Y3PSe2, (10-10) film, about 14 Å thick ({211} on the underlying cubic axes) by HISS => work function 3.4 eV
carbon (C) in No. 191, 2D form, 2-layer stack by DFT (r2SCAN) (remark: doubtful) => work function 4.3 eV [expt.: C (P63/mmc): work function 4.8 eV (film, 7 layers, Kelvin probe force microscopy in ultra-high vacuum)]
A15 tungsten, (110) surface plane, film thickness 8.0 Å by hybrid DFT (HSE06) => work function 4.5 eV [expt.: W (Im-3m): work function 5.14 eV (single crystal, (110) face, 298 K)]
YPd2Si in No. 62, (100) surface plane, film thickness 7.3 Å by r²SCAN+SOC => work function 4.6 eV
MgPd6Ga8, (10-11) film, about 12 Å thick (on the ordered crystal's own axes) by DFT-PBEsol => work function 4.5 eV
Pd3Se2 in No. 155, (0001) surface plane, film thickness 10.4 Å by hybrid DFT (HSE06) => work function 5.4 eV
MgRhSb in No. 216, (110) surface plane, film thickness 6.6 Å by HISS => work function 4.3 eV
ordered Hf0.8Zr0.2S1.6Te0.4, P replacing S (P_S) (site 2 of 4) in a sheet, on 1 of 24 sublattice sites by optPBE-vdW (remark: doubtful) => work function 5.6 eV
SrPdIn4 in No. 11, (100) surface plane, film thickness 13.2 Å by DFT (r2SCAN) => work function 3.5 eV
Ti3Mo2Pt in No. 123, (110) surface plane, film thickness 4.4 Å by DFT (LDA) => work function 4.3 eV
Ti3Nb2Al2 in R-3m, (0001) surface, 13.3 Å film by r²SCAN+rVV10 => work function 3.2 eV
Sc2Co3Al, (10-10) film, about 9 Å thick (on the ordered crystal's own axes), with Fe for the outermost Co by DFT (r2SCAN) (remark: doubtful) => work function 3.6 eV
Zr10Ga6N in No. 162, (10-11) surface plane, film thickness 8.7 Å by BEEF-vdW => work function 3.6 eV
V7Fe6 in No. 166, (10-11) surface plane, film thickness 11.9 Å by DFT-PBEsol (remark: doubtful) => work function 4.3 eV
SnCoGe in No. 216, (110) surface plane, film thickness 18.7 Å by HSEsol => work function 4.7 eV
Ti5Ni7 in No. 164, (10-10) surface plane, film thickness 8.2 Å by HISS => work function 4.0 eV